How well do first-principles methods describe MgTi2O5 (Cmcm)?

Band gap. Calculations give 3.20 eV with r2SCAN, 3.17 eV with r2SCAN+rVV10, 3.94 eV with PBEsol+DMFT, 2.77 eV with vdW-DF3-opt2, 4.79 eV with B3LYP, 2.69 eV with AM05, 4.94 eV with GLLB-SC, 2.72 eV with PBEsol, 2.63 eV with LDA and 4.53 eV with HSE06. In the lab it is 3.6 eV (298 K).

Volume. Calculations give 12.97 Å³/atom with r2SCAN+rVV10, 13.01 Å³/atom with PET-OMAD-S (machine-learned potential), 13.11 Å³/atom with HSE06, 13.53 Å³/atom with PET-OMat-S (machine-learned potential), 13.1 Å³/atom with r2SCAN and 13.08 Å³/atom with PBEsol. Experiment gives 11.37 Å³/atom (diffraction).

Highest zone-center phonon (calculated without LO-TO splitting). Calculations give 983 cm⁻¹ with r2SCAN, 974.2 cm⁻¹ with PBEsol and 965.8 cm⁻¹ with PET-OMat-S (machine-learned potential). Experiment gives 784 cm⁻¹ (at room temperature, by Raman spectroscopy, on a powder).